tetragonal InGa$_{3}$P$_{2}$As$_{2}$ in P-4m2 was studied in PET-OMat-S (machine-learned potential), where its mean atomic volume equals 24 Å^3/atom. Within HSEsol, Mg4ZnHgAs4 in P3m1 (2 + 2 superlattice) is found to have a median photon energy of the optical transitions of 3.791 eV. Within MS-B86bl, α-titanium in P6$_{3}$/mmc is found to have a mean atomic volume of 17 Å^3/atom. When Ti (P63/mmc) is measured, the volume is 17.66 Å³/atom (diffraction). tetragonal PdNi$_{3}$Ge$_{2}$ in P4mm was studied in PET-OMat-S (machine-learned potential), where its ΔE$_{f}$ equals -0.3 eV/atom.